Calculated properties

## FeAlGe (P4/nmm)
GGA-PBEsol results
bulk modulus K: 143 GPa

## tetragonal HfNi4S4 (I-42m)
SevenNet-l3i5 (machine-learned potential) results
bulk modulus K: 95 GPa

## cubic MgZn3Se4 (P-43m)
DFT-LDA results
bulk modulus K: 62 GPa

## trigonal BaTiAs2O8 (P-3)
MACE-MPA-0 (machine-learned potential) results
bulk modulus K: 40 GPa

## tetragonal Li2O (P42/mnm)
DFT-LDA results
bulk modulus K: 74 GPa
expt.: Li2O (Fm-3m): bulk modulus = 82 GPa (300 K, from elastic constants by inelastic neutron scattering)

## monoclinic Ba3Ga4Ge2 (C2/m)
SevenNet-l3i5 (machine-learned potential) results
bulk modulus K: 36 GPa

## rhombohedral LaMgPO (R-3m)
MACE-MPA-0 (machine-learned potential) results
bulk modulus K: 92 GPa

## La2YIn3Te6 (C2/m)
SevenNet-0 (machine-learned potential) results
bulk modulus K: 27 GPa

## Nb2CSe2 (R-3m), started as R-3m
HSE06+D3(BJ) results
bulk modulus K: 90 GPa

## rhombohedral MgPb3S4 (R-3m)
GGA-PBEsol results
bulk modulus K: 64 GPa

## cubic Sc4NO3 (Pm-3m)
r²SCAN results
bulk modulus K: 199 GPa

## tetragonal Sr4BaS5 (I4/mmm)
WC results
bulk modulus K: 54 GPa

## VCoGe (P4/nmm)
WC results
bulk modulus K: 166 GPa

## monoclinic In8Al2N8BiSb (Pm)
PET-MAD-S 1.6 (machine-learned potential) results
bulk modulus K: 102 GPa

## monoclinic CsHAs2MoO9 (P21/c)
GGA-PBEsol results
bulk modulus K: 16 GPa

## tetragonal VCrPt6 (P4/mmm)
GGA-PBEsol results
bulk modulus K: 269 GPa

## hexagonal NbRuGe (P-6m2)
GGA-PBEsol results
bulk modulus K: 228 GPa

## tetragonal Mn2IrRu2PtAl2 (P-4m2)
r²SCAN results
bulk modulus K: 218 GPa

## tetragonal Zn7CuO8 (P4/mmm)
r²SCAN results
bulk modulus K: 194 GPa

## rhombohedral Fe2Co2Ga (R-3m)
DFT-LDA results
bulk modulus K: 230 GPa

## tetragonal Pt4Fe4Ga (I4/mmm)
r²SCAN results
bulk modulus K: 199 GPa

## tetragonal Sc3PtMn2 (P4/mmm)
HSE results
bulk modulus K: 83 GPa

## rhombohedral Sn3CuAu2 (R-3c)
r²SCAN results
bulk modulus K: 87 GPa

## orthorhombic Co5RuAl6 (Cmmm)
PET-OMat-S (machine-learned potential) results
bulk modulus K: 181 GPa

## hexagonal Cs2WO3 (P-62c)
GGA-PBEsol results
bulk modulus K: 21 GPa

## rhombohedral Sr2PI (R-3m), on the lattice of Sr2AsI
HSE results
bulk modulus K: 25 GPa

## tetragonal ZnCd4Se5 (I-4)
GGA-PBEsol results
bulk modulus K: 55 GPa

## TiPtGe (P21/m)
r²SCAN results
bulk modulus K: 160 GPa

## monoclinic Ti2HfMoC4 (C2/m)
r²SCAN results
bulk modulus K: 278 GPa

## tetragonal Ti2Co4GaAl (I-4m2)
PET-OMat-S (machine-learned potential) results
bulk modulus K: 166 GPa

## tetragonal GeS2 (I-42d)
r²SCAN results
bulk modulus K: 24 GPa
expt.: GeS2 (amorphous): bulk modulus = 13.5 GPa

## tetragonal Ca2MgPd4Al3 (P-4m2)
MACE-MPA-0 (machine-learned potential) results
bulk modulus K: 70 GPa